Computed values

HSE12s predicts that Zr2Ti3VO2 (space group Imm2) (-3.6% uniaxial strain along [010]) has a theoretical band gap of 0.00 eV. DFT-r2SCAN gives akimotoite (magnesium metasilicate) (sheared by +4.5% between the [11$\bar{2}$0] and [0001] axes) a theoretical band gap of 7.04 eV. Experimentally, unstrained MgSiO3 (enstatite, Pbca) has a band gap of 8.8 eV (300 K, normal-incidence specular reflectance). DFT (LDA) predicts that scandium orthoniobate (space group C2/m) has a theoretical band gap of 3.28 eV. As measured, ScNbO4 (monoclinic wolframite-type, P2/c) has a band gap of 4.8 eV (powder, UV-vis diffuse reflectance). DFT-HSE06 predicts that Li$_2$ThGeSe$_4$ (space group P2/m) has a theoretical band gap of 1.50 eV. PBE0 gives Cs$_2$IF (space group P4/mmm) a theoretical band gap of 5.94 eV. DFT-HSE06 predicts that CaScCu$_2$Ge$_2$ (space group P$\bar{3}$m1) has a theoretical band gap of 0.00 eV. HSE03 gives SrLi$_2$Te$_2$ (space group I4/mmm) a theoretical band gap of 2.25 eV. HISS gives vanadium dioxide fluoride (space group Imma) a theoretical band gap of 1.88 eV.